DFT results

## SbAs in Pnma
r²SCAN+rVV10 results
volume: 27 Å3/atom
expt.: SbAs (R-3m): volume = 25.35 Å³/atom (diffraction)

## V₅Ge₃ in I4/mcm
DFT-r2SCAN results
volume: 14 Å3/atom
expt.: V5Ge3 (P63/mcm): volume = 14.23 Å³/atom (diffraction)

## FeTaTe₃ in P2₁/m
r²SCAN+rVV10 results
volume: 27 Å3/atom
expt.: FeTaTe3 (P21): volume = 25.28 Å³/atom (diffraction)

## Lu5Y5Ni4Pt4Cu2Pb2Sb8 in I-4
DFT-r2SCAN results
volume: 22 Å3/atom